Computed values

Within DFT (r2SCAN), tetragonal Pb2TiSnO6 (space group #123) is found to have a harmonic average of the effective mass of holes over crystal directions of 0.514 m₀. Within DFT (r2SCAN), monoclinic scandium aluminate (ScAlO3) (space group #8) (-2.4% uniaxial strain along [100], other dimensions held) (remark: doubtful) is found to have a harmonic average of the effective mass of holes over crystal directions of 1.476 m₀. monoclinic Y2ScAlN4 (space group #10) was studied in DFT-PBE (remark: doubtful: the gap is so narrow that the bands may be inverted), where its harmonic average of the effective mass of holes over crystal directions equals 0.340 m₀. Within optB88-vdW, monoclinic W4SSe6Te (space group #8) (-0.75% biaxial strain in the (100) plane) is found to have a harmonic average of the effective mass of holes over crystal directions of 0.953 m₀. TiSi5N8 (space group I-4) (at 3 GPa) was studied in DFT (LDA) (remark: doubtful), where its harmonic average of the effective mass of holes over crystal directions equals 1.521 m₀. orthorhombic GeSi3 (space group #25) was studied in DFT-PBE, where its harmonic average of the effective mass of holes over crystal directions equals 0.189 m₀. monoclinic W2MoS4Se2 (space group #8) was studied in GFN1-xTB (tight binding), where its harmonic average of the effective mass of holes over crystal directions equals 0.705 m₀. Within r²SCAN+D3(BJ), trigonal Ga4Se3S (space group #156) is found to have a harmonic average of the effective mass of holes over crystal directions of 0.363 m₀. Within DFT-PBEsol, monoclinic GeSi2O6 (space group #5) (+1.5% uniaxial strain along [001]) (remark: doubtful) is found to have a harmonic average of the effective mass of holes over crystal directions of 3.705 m₀. Within RPBE, trigonal Zr3Si5C8 (space group #156) (+2% uniaxial strain along [0001], other dimensions held) is found to have a harmonic average of the effective mass of holes over crystal directions of 0.381 m₀. trigonal MgZn5O6 (space group #157) (-1.5% biaxial strain in the (0001) plane) was studied in DFT-PBE, where its harmonic average of the effective mass of holes over crystal directions equals 0.596 m₀, its strain energy per atom equals 3.809 meV per atom and its mean in-plane stress σ_∥ (positive = tensile) equals -3.201 GPa. Within DFT-PBE, wurtzite aluminum arsenide (space group #186) is found to have a harmonic average of the effective mass of holes over crystal directions of 0.292 m₀. rhombohedral BiSbSTe2 (space group #160) was studied in PBE+D3(BJ), where its harmonic average of the effective mass of holes over crystal directions equals 0.165 m₀, its G_H equals 23.92 GPa, its Young's modulus (Voigt–Reuss–Hill average) equals 59.87 GPa, its C11 equals 80.78 GPa and its C12 equals 26.03 GPa. An isolated sheet of CrMoO6 (+1% biaxial strain in its plane) was studied in DFT (r2SCAN), where its harmonic average of the effective mass of holes over crystal directions equals 1.302 m₀. Within DFT-PBE, monoclinic Ga6AlInP8 (space group #6) is found to have a harmonic average of the effective mass of holes over crystal directions of 0.223 m₀. Within DFT-PBE, orthorhombic LMP (LiMnPO4) (space group #62) (-2.4% biaxial strain in the (001) plane) is found to have a harmonic average of the effective mass of holes over crystal directions of 2.399 m₀, a largest on-site spin moment of 4.518 μ_B, a strain energy per atom of 8.173 meV per atom and a mean in-plane stress σ_∥ (positive = tensile) of -4.673 GPa. When unstrained LiMnPO4 (olivine, Pnma) is measured, the ordered moment is 4.29 μB (for Mn). Within rev-vdW-DF2, monoclinic tetraphosphorus pentasulfide (P4S5) (space group #11) (+1.5% uniaxial strain along [001], other dimensions held) (remark: doubtful) is found to have a harmonic average of the effective mass of holes over crystal directions of 1.635 m₀. Within DFT-PBE, rhombohedral Li2BiNbO6 (space group #146) (remark: doubtful) is found to have a harmonic average of the effective mass of holes over crystal directions of 2.411 m₀. Within DFT-PBEsol, rhombohedral In3AlO6 (space group #146) (+0.5% biaxial strain in the (11-20) plane) (remark: doubtful) is found to have a harmonic average of the effective mass of holes over crystal directions of 2.408 m₀. trigonal Ga3P2As (space group #156) was studied in DFT-PBEsol, where its harmonic average of the effective mass of holes over crystal directions equals 0.163 m₀. Within DFT-PBEsol, Zr3SiO8 (space group Amm2) (remark: doubtful) is found to have a harmonic average of the effective mass of holes over crystal directions of 2.442 m₀. Within DFT-PBEsol, hexagonal ScAlN2 (space group #187) (on the lattice of GaAlN2) is found to have a harmonic average of the effective mass of holes over crystal directions of 0.371 m₀. Within PW91, orthorhombic NaLi2F3 (space group #71) is found to have a harmonic average of the effective mass of holes over crystal directions of 2.309 m₀. Within PBE+D3(BJ), rhombohedral AuAgO8Cl2 (space group #160) (on the lattice of AuAgO8Br2) (remark: doubtful) is found to have a harmonic average of the effective mass of holes over crystal directions of 2.507 m₀. A sheet of MoW3Se8 was studied in GFN1-xTB (tight binding), where its harmonic average of the effective mass of holes over crystal directions equals 0.883 m₀. trigonal SnSi4C5 (space group #156) (-1% uniaxial strain along [1-100]) was studied in GFN1-xTB (tight binding), where its harmonic average of the effective mass of holes over crystal directions equals 1.117 m₀, its strain energy per atom equals 1.264 meV per atom and its uniaxial stress (+ tensile, − compressive) equals -3.490 GPa. Within DFT (r2SCAN), trigonal Cd5HgTe6 (space group #156) is found to have a harmonic average of the effective mass of holes over crystal directions of 0.175 m₀. Ga2BAl3N6 (space group P31m) (-2% biaxial strain in the (0001) plane) was studied in DFT-PBEsol, where its harmonic average of the effective mass of holes over crystal directions equals 0.608 m₀, its strain energy per atom equals 13.39 meV per atom and its mean in-plane stress σ_∥ (positive = tensile) equals -11.02 GPa. Within GLLB-SC, monoclinic SnGe4SeTe4 (space group #8) (remark: doubtful) is found to have a harmonic average of the effective mass of holes over crystal directions of 0.235 m₀. Ruddlesden-Popper Sr2ZrO4 (-0.8% uniaxial strain along [001]) was studied in WC, where its harmonic average of the effective mass of holes over crystal directions equals 1.450 m₀, its strain energy per atom equals 0.674 meV per atom and its uniaxial stress (+ tensile, − compressive) equals -1.746 GPa. Within PW91, wurtzite aluminum nitride (+3.6% shear strain between [0001] and [11-20]) is found to have a harmonic average of the effective mass of holes over crystal directions of 0.705 m₀, a strain energy per atom of 4.840 meV per atom and a shear stress component of 4.014 GPa. Within DFT-PBEsol, monoclinic SnZn3O4 (space group #8) (remark: doubtful) is found to have a harmonic average of the effective mass of holes over crystal directions of 1.506 m₀.